Computed values

## PdSe (space group P42/mbc)
r2SCANh results
V/N: 19.9 Å^3/atom
expt.: volume 19.50 Å³/atom (153 K, diffraction)

## SnTiRh2 (space group I4/mmm)
rev-vdW-DF2 results
lattice parameter a: 4.117 Å
lattice parameter c: 7.345 Å

## AsI3 (space group R-3)
HSE06, corrected for spin-orbit coupling results
computed bandgap: 2.94 eV
expt.: band gap 2.54 eV (single crystal, linear extrapolation to 0 K)

## HgCr2S4 (space group Fd-3m)
OFR2 results
remark: without LO-TO splitting
highest-frequency Γ mode without LO–TO splitting: 385 cm^-1

## TiCo2Si (space group Fm-3m)
r2SCAN meta-GGA results
μ_spin(Co): 1.17 μB
μ_spin(Ti): 0.13 μB

## Nb2CAs MAX phase (space group P63/mmc)
vdW-DF3-opt2 results
v_L: 6.93 km s⁻¹
transverse elastic wave velocity: 3.98 km s⁻¹
Debye temperature (Θ_D): 539 K
expt.: Debye temperature 520 K (211 MAX phase, calorimetric)

## Ti2AlN (space group P63/mmc)
vdW-DF-cx results
elastic stiffness coefficient c33: 298 GPa
elastic stiffness coefficient c44: 133 GPa
elastic stiffness coefficient c66: 127 GPa

## HfCs2F6 (space group P-3m1)
AM05 results
remark: without LO-TO splitting
highest-frequency Γ mode without LO–TO splitting: 576 cm^-1

## Ba3Er2P4S16 (space group Pbcn)
DFT (PBE) results
b: 10.408 Å
lattice parameter c: 12.736 Å
expt.: a = 19.078, b = 10.241, c = 12.568 Å (293 K, diffraction, on the paper's own axes)

## dhcp La
BLYP results
net spin moment: 0.00 μ_B/atom

## B2 CsBr
optB88-vdW results
v_L: 2.63 km s⁻¹
transverse elastic wave velocity: 1.52 km s⁻¹
Debye temperature (Θ_D): 148 K
expt.: longitudinal speed of sound 2.478 km/s (CsCl type, single crystal, 298 K, Hill average of single-crystal constants, ultrasonic pulse), transverse speed of sound 1.393 km/s (CsCl structure, polycrystal, derived from elastic constants and density, VRH average), Debye temperature 145 K (single crystal)

## Rh2Si (space group Pnma)
HSE06+D3 results
formation energy from the elements: -1.01 eV atom⁻¹

## bcc Ta
r2SCAN+rVV10 results
net spin moment: 0.00 μ_B/atom

## V4KO10 (space group Cmcm)
r2SCAN+rVV10 results
formation energy from the elements: -2.58 eV atom⁻¹

## Cs2Sb (space group Pnma), r2SCAN+rVV10 optimized structure
G0W0 and the Wannier-Mott model, for the lowest exciton, which may be dark or indirect results
remark: estimated for the indirect exciton, with the direct one at 1.15 eV, and with the binding by the Wannier–Mott model
computed optical band gap: 1.04 eV

## BiO(IO3) (space group Pca21), on the r2SCAN+rVV10 structure
r2SCAN+rVV10 with independent particles and HSE06's gap, where absorption reaches 1 per μm results
remark: by direct transitions alone, 0.32 eV above the indirect gap
computed optical band gap: 3.86 eV
expt.: optical gap 3.17 eV (powder, indirect, hydrothermal 72 h, 52 nm crystallites, diffuse reflectance Tauc plot)

## L21 SnNbNi2
DFT (PBE) results
lattice parameter a: 6.200 Å
expt.: a = 6.162 Å (AlCu2Mn type, powder)

## KB3O5 (space group P21/c)
HSE06 hybrid DFT results
formation energy from the elements: -2.52 eV atom⁻¹
expt.: K2B6O10 (phase not stated): formation enthalpy -1107.4 kcal/mol (polycrystal, 298 K, solution calorimetry)

## β-CdP2
r2SCAN0 results
remark: of the electrons alone, at long wavelengths
refractive index (RI): 2.78
birefringence: 0.0910
expt.: refractive index 3.281 (single crystal, at 632.8 nm, along c, 293 K)

## tetragonal scheelite BiVO4 (space group I41/a)
PBE+U results
computed minimum vertical gap between the valence and conduction bands: 2.31 eV

## Mn2Nb (space group P63/mmc)
r2SCAN+D4 results
formation energy from the elements: -0.06 eV atom⁻¹
expt.: formation enthalpy -45.2 kJ/mol (at 298 K, by drop calorimetry)

## bixbyite In2O3 (space group Ia-3)
PBEsol, at 300 K with vibrations, on the crystal relaxed again in that results
V/N: 13.2 Å^3/atom
expt.: volume 12.94 Å³/atom (diffraction)

## BiTaO4 (space group Pnna)
vdW-DF2 results
lattice parameter a: 5.838 Å
b: 12.074 Å
lattice parameter c: 5.112 Å
expt.: a = 5.638, b = 11.773, c = 4.961 Å (diffraction, on the paper's own axes)

## ottemannite Sn2S3 (space group Pnma)
PBE+D3 results
lattice parameter a: 8.788 Å
b: 3.785 Å
lattice parameter c: 13.818 Å
expt.: a = 8.878, b = 3.751, c = 14.02 Å (diffraction, on the paper's own axes)

## CrOCl (space group Pmmn)
PBE+D3, Reuss's bound, as under hydrostatic pressure results
bulk modulus B: 25 GPa
expt.: bulk modulus 29 GPa (orthorhombic FeOCl-type layered ambient phase, single crystal, single-crystal x-ray diffraction in diamond anvil cell)

## Heusler SnZrPd2
HSE06 hybrid DFT results
V/N: 17.8 Å^3/atom

## WCoBa2O6 (space group Fm-3m)
r2SCAN+rVV10, corrected for spin-orbit coupling results
formation energy from the elements: -2.68 eV atom⁻¹

## double perovskite WMgBa2O6 (space group Fm-3m), single point on the r2SCAN geometry
HISS results
computed minimum vertical gap between the valence and conduction bands: 5.08 eV

## SrHI3O9 (space group P21/c)
MS2 results
formation energy from the elements: -0.93 eV atom⁻¹

## MnPS3 (space group C2/m)
vdW-DF3-opt2 results
formation energy from the elements: -0.42 eV atom⁻¹

## CoSc2 (space group I4/mcm)
r2SCANh results
V/N: 19.4 Å^3/atom
expt.: volume 19.04 Å³/atom (diffraction)

## chernovite-(Y) (YAsO4)
r2SCAN+D4 results
lattice parameter a: 7.046 Å
lattice parameter c: 6.288 Å
expt.: a = 7.044, c = 6.248 Å (zircon)